La4NiPd3Zn2 (space group Cm) was studied in HSE06, where its heat of formation equals -0.71 eV atom⁻¹.
Within TM, rutile magnesium difluoride (remark: doubtful: it includes the strain energy of another functional's geometry) is found to have a heat of formation of -3.65 eV atom⁻¹. As measured, it has a formation enthalpy of -1120 kJ/mol, or -3.88 eV/atom (298 K, thermochemical tables).
Within PBEsol, Sc3Cu2 (space group P4/mmm, #123) is found to have a heat of formation of -0.20 eV atom⁻¹.
Within r2SCAN+SOC, TiTa (space group P4/nmm) is found to have a heat of formation of 0.08 eV atom⁻¹.
Within vdW-DF3-opt2, Hf2Zr3Se4Te6 (space group Cm, #8) (remark: doubtful: it includes the strain energy of another functional's geometry) is found to have a heat of formation of -1.05 eV atom⁻¹.
Within r2SCAN, Hf2Fe3Sn (space group P63/mmc, #194) (remark: doubtful: it includes the strain energy of another functional's geometry) is found to have a heat of formation of -0.22 eV atom⁻¹.
Within MACE-MPA-0 (machine-learned potential), Pt2Pd3Zn2 (space group C2/m, #12) is found to have a heat of formation of -0.34 eV atom⁻¹.
Within HSE06+D3(BJ), a nanosheet of V2CS2 (space group P-3m1, #164) (number of layers: 1) (remark: doubtful: it includes the strain energy of another functional's geometry) is found to have a heat of formation of -0.83 eV atom⁻¹.
V9Ir (space group C2/m, #12) was studied in r2SCAN-L (remark: doubtful: it includes the strain energy of another functional's geometry), where its heat of formation equals -0.21 eV atom⁻¹.
CdAl4As2P2S (space group Pm, #6) was studied in r2SCAN+D4, where its heat of formation equals -0.71 eV atom⁻¹.
Sc2Mn3Al (space group R-3m) was studied in optB86b-vdW (remark: doubtful: it includes the strain energy of another functional's geometry), where its heat of formation equals -0.25 eV atom⁻¹.
Within r2SCAN, ZrNb3Ti2Ge4 (space group Amm2, #38) is found to have a heat of formation of -0.68 eV atom⁻¹.